First-principles data

Task: estimate the rigid-ion Morse (force field) result for Mg2TiSnO6 (space group R3, No. 146).
Answer: volume 11.0 Å³ per atom

Q: What does GGA-PBE give for Fe2OS (space group R3m, No. 160)?
A: The volume is 11.7 Å³ per atom.

Q: What does r²SCAN give for Fe2Co3Cu3 (space group P4mm)?
A: The volume is 11.4 Å³ per atom.

When Mo (Im-3m) is measured, the volume is 15.58 Å³/atom (diffraction).
Q: What does GGA-PBE give for Mo (space group Fm-3m)?
A: The volume is 16.0 Å³ per atom.

As measured, SnSe2 (P-3m1) has a volume of 25.73 Å³/atom (diffraction).
Q: What does PET-OMat-S (machine-learned potential) give for SnSe2 (space group Pa-3, No. 205)?
A: The volume is 26.2 Å³ per atom.

Q: What does r²SCAN give for Sn3Si5 (space group P-43m, No. 215) (+2.4% [111] uniaxial strain)?
A: The volume is 25.6 Å³ per atom.

Q: What does GFN1-xTB (tight binding) give for In2PAs (space group P-4m2, No. 115)?
A: The volume is 27.3 Å³ per atom.

Task: estimate the GGA-PBE result for CoCu (space group Cmme, No. 67).
Answer: volume 11.6 Å³ per atom

As measured, Hg3Bi2S2Cl8 (C2/m) has a volume of 26.40 Å³/atom (293 K, diffraction).
Q: What does PBE+D3(BJ) give for Hg3Bi2S2Cl8 (space group C2/m, No. 12)?
A: The volume is 26.8 Å³ per atom.

Task: estimate the WC result for Co3Ni2Si10 (space group I4/mmm, No. 139).
Answer: volume 12.8 Å³ per atom

Task: estimate the GGA-PBEsol result for KBa2Bi3O9 (space group P-3m1, No. 164).
Answer: volume 15.9 Å³ per atom

In experiments on NbN (Fm-3m), the volume is 10.57 Å³/atom (diffraction).
Task: estimate the LDA result for δ-NbN.
Answer: volume 10.2 Å³ per atom

Q: What does MACE-MPA-0 (machine-learned potential) give for ScCoO3 (space group P4mm, No. 99) (at a pressure of 3 GPa)?
A: The volume is 12.1 Å³ per atom.

As measured, SrZrO3 (Pnma) has a volume of 13.79 Å³/atom (diffraction).
Q: What does rigid-ion Morse (force field) give for orthorhombic perovskite SrZrO3 (space group Pnma, No. 62)?
A: The volume is 14.0 Å³ per atom.

As measured, unstrained LaRu3Si2 (P63/m) has a volume of 16.55 Å³/atom (diffraction).
Q: What does MACE-MPA-0 (machine-learned potential) give for LaRu3Si2 (space group P6/mmm, No. 191) (-1.5% [0001] uniaxial strain)?
A: The volume is 16.9 Å³ per atom.

Q: What does PBE+D3(BJ) give for PtSSe (space group C2, No. 5)?
A: The volume is 18.7 Å³ per atom.

Task: estimate the GGA-PBE result for CdHgTe2 (space group P3m1, No. 156) (at a pressure of 1 GPa).
Answer: volume 35.8 Å³ per atom

Task: estimate the MACE-MPA-0 (machine-learned potential) result for Y2CoAgBi2 (space group R3m) (+1% biaxial strain in the (0001) plane).
Answer: volume 25.0 Å³ per atom

Q: What does PET-OMat-S (machine-learned potential) give for TaSi2C3 (space group P3m1, No. 156) (under biaxial strain of +0.5% in the (0001) plane)?
A: The volume is 11.8 Å³ per atom.

Q: What does SevenNet-l3i5 (machine-learned potential) give for PbGe3 (space group P-4m2, No. 115)?
A: The volume is 28.3 Å³ per atom.

Q: What does GGA-PBEsol give for TiNbGe4 (space group F222) (-3% biaxial strain in the (001) plane)?
A: The volume is 15.5 Å³ per atom.

Q: What does PET-OMat-S (machine-learned potential) give for Mn6GeSi (space group P4/mmm, No. 123) (remark: not the ground state)?
A: The volume is 12.0 Å³ per atom.

Q: What does GGA-PBE give for MgCdZnO3 (space group Cm) (-3% biaxial strain in the (001) plane)?
A: The volume is 13.3 Å³ per atom.

Q: What does PET-OMat-S+D3(BJ) (machine-learned potential) give for WMoSe2Te2 (space group P-6m2)?
A: The volume is 22.0 Å³ per atom.